DFT-PBEsol run on Rh6CoNi intermetallic [P4/mmm], 1/1 superlattice (remark: doubtful) finished: density of states within about 0.4 eV of the Fermi level = 1.478 states/eV per atom
MS-B86bl run on SnBiTe3 (tin bismuth telluride) [P21/m] finished: density of states within about 0.4 eV of the Fermi level = 0.451 states/eV per atom
DFT-r2SCAN run on MnFeCo6Ga4 intermetallic [Cmmm], 2/2 superlattice (remark: doubtful: it includes the strain energy of another functional's geometry) finished: formation energy = -0.22 eV/atom
PBEsol+SOC run on NpGa2 intermetallic [P6/mmm] finished: density of states within about 0.4 eV of the Fermi level = 1.329 states/eV per atom, largest spin moment on one atom = 3.148 μB, largest orbital moment on one atom, in size = 2.587 μB
DFT-r2SCAN run on BiCd2CsRbSb [Pmm2], 1/1 superlattice finished: mean distance from Cs to its 9 nearest neighbours = 3.916 Å
DFT-PBEsol run on MnNi2Pd2Cu3 intermetallic [P4mm], 1/1 superlattice finished: volume = 12.1 Å³/atom
DFT-HSE06 run on LuLa3O (lutetium lanthanum oxide) [Pm-3m] finished: volume = 27.7 Å³/atom
DFT-HSE06 run on Ta2NbMo3 intermetallic [R-3m] finished: volume = 17.2 Å³/atom
PET-MAD-S 1.6 (machine-learned potential) run on PbSe2 [I4/mcm] finished: volume = 27.4 Å³/atom
v2-sregTM run on Sc2InS (scandium indium sulfide) [P63/mmc] finished: density of states within about 0.4 eV of the Fermi level = 0.531 states/eV per atom
DFT-PBEsol run on W3Pb intermetallic [Pm-3n] finished: reflectance at 589 nm = 53.66 %, refractive index at 589 nm = 4.303, refractive index at 193 nm = 2.097, extinction coefficient at 193 nm = 2.250
DFT-r2SCAN run on ZrCr2Se (zirconium chromium selenide) [Cmcm] (remark: not the ground state; doubtful) finished: formation energy = -0.01 eV/atom
BEEF-vdW run on Ti6AlSn intermetallic [P-3m1], 2/2 superlattice (remark: doubtful: it includes the strain energy of another functional's geometry) finished: formation energy = -0.27 eV/atom
LAK run on TiVB2 (titanium vanadium boride) [Pmc21], 1/1 superlattice finished: density of states within about 0.4 eV of the Fermi level = 0.390 states/eV per atom
DFT-PBEsol run on Pu2Ir3Rh3B4 [P6/mmm], 1 + 1 superlattice finished: transverse speed of sound in a polycrystal = 2.813 km/s, elastic Debye temperature = 397.3 K
DFT-HSE06 run on ordered V2CSn0.5Ge0.5 [P-6m2], 1/1 superlattice finished: density of states within about 0.4 eV of the Fermi level = 0.494 states/eV per atom
DFT-r2SCAN run on C49-Si2Ti finished: density of states within about 0.4 eV of the Fermi level = 0.264 states/eV per atom
PET-OMAD-S (machine-learned potential) run on ordered Cu2GeSe1.5S1.5 [Pmm2], 2/2 superlattice finished: formation energy = -0.29 eV/atom
DFT-r2SCAN run on ordered ZnPbP0.5Sb0.5Bi [P1] (remark: doubtful: it includes the strain energy of another functional's geometry) finished: formation energy = 0.03 eV/atom
DFT (LDA) run on ordered Sc2Zr0.5Ti0.5O [P-3m1], 2/2 superlattice finished: density of states within about 0.4 eV of the Fermi level = 0.961 states/eV per atom
DFT-r2SCAN run on CsAuSe [Cmcm] finished: hole mass (harmonic mean over directions) = 0.848 m_e
DFT-PBEsol run on AgCe2CuO2S2 [P-4m2], 1/1 superlattice finished: volume = 16.2 Å³/atom
rev-vdW-DF2 run on AlB2GaN3Sb [R3m], 1/1 superlattice finished: density of states within about 0.4 eV of the Fermi level = 0.101 states/eV per atom
DFT-PBEsol run on ordered Mo0.5W0.5Pt2Pd2 [P2/m], 1/1 superlattice finished: volume = 14.7 Å³/atom
DFT-r2SCAN run on YPt2Ga2 intermetallic [P4/nmm] finished: density = 11.25 g/cm³, mean distance to the nearest neighbour = 2.613 Å, lattice constant a = 4.124 Å, lattice constant c = 10.74 Å, mean distance from Y to its 16 nearest neighbours = 3.273 Å
r²SCAN+SOC run on Sc3Cu2 intermetallic [P-3m1] finished: computed band gap = 0.00 eV
DFT-PBEsol run on rock-salt NZr finished: volume = 11.8 Å³/atom [experiment: volume = 11.99 Å³/atom (diffraction)]
DFT-HSE06 run on Cu5Sn intermetallic [R32] finished: computed band gap = 0.00 eV [experiment: Cu5Sn (phase not stated): band gap = 0 eV (metallic, no gap)]
rev-vdW-DF2 run on Al2SeSBrCl [Pm], 1 + 1 superlattice finished: bulk modulus = 26 GPa
HSE12s+SOC run on ordered Cd0.5Hg0.5Se [R-3m] finished: density of states within about 0.4 eV of the Fermi level = 0.304 states/eV per atom
DFT (LDA) run on TlInSb4 [P6/mmm], 2 + 2 superlattice finished: formation energy = 0.09 eV/atom
HSE12s run on Cs2RuI6 (cesium ruthenium iodide) [Fm-3m] finished: magnetic moment = 0.22 μB/atom